We ran DFT-PBE on Ti2NbHfSi4 (space group Pmmm) (remark: doubtful: the average over energy may be far from the value at the Fermi level itself, and can even change the other way) and found that its DOS within ~0.2 eV of E_F is 0.584 states/eV per atom.
When FePtNi2 (space group P-6m2) (-2.4% uniaxial strain along [1-100]) is calculated with DFT-PBE, the DOS within ~0.2 eV of E_F is 1.038 states/eV per atom, the average Fermi velocity is 3.069 10⁵ m/s, the spin polarisation near the Fermi level is -63.81 %, the largest single-site spin moment (m_max) is 2.707 μB, the strain energy per atom is 6.956 meV atom⁻¹ and the uniaxial normal stress (compression negative) is -6.939 GPa.
We ran DFT-PBE on ZrAs (space group Fm-3m) and found that its DOS within ~0.2 eV of E_F is 0.521 states/eV per atom, its average Fermi velocity is 7.109 10⁵ m/s and its energy per atom referenced to the P63/mmc structure is 69.94 meV atom⁻¹.
When F2 N1 Na4 P1 (space group P3m1) (pressurized to 9 GPa) is calculated with DFT-PBE, the DOS within ~0.2 eV of E_F is 0.148 states/eV per atom.
When Hf1 O6 Ru1 Sr2 (space group C2/m) (+1.5% (001) biaxial strain) is calculated with DFT-r2SCAN, the DOS within ~0.2 eV of E_F is 0.233 states/eV per atom, the spin polarisation near the Fermi level is -100 %, the largest single-site spin moment (m_max) is 1.464 μB, the strain energy per atom is 4.017 meV atom⁻¹ and the average in-plane stress (tensile positive) is 3.440 GPa.
We ran DFT-r2SCAN on TaNb4CN4 (space group Amm2) (+1.5% shear strain between [010] and [100]) and found that its DOS within ~0.2 eV of E_F is 0.311 states/eV per atom, its strain energy per atom is 1.498 meV atom⁻¹ and its shear stress is 2.922 GPa.
When Fe1 O6 Sr2 W1 (space group Fm-3m) is calculated with DFT-PBEsol, the DOS within ~0.2 eV of E_F is 0.197 states/eV per atom, the spin polarisation near the Fermi level is -99.99 % and the largest single-site spin moment (m_max) is 3.662 μB. Experiment gives Fe1 O6 Sr2 W1 (P21/c) an ordered moment of 3.86 μB (for Fe, 10 K, neutron powder diffraction).
We ran DFT-PBE on Cu1 W1 (space group Cmmm) (in the WAg lattice) and found that its DOS within ~0.2 eV of E_F is 0.748 states/eV per atom and its average Fermi velocity is 5.206 10⁵ m/s.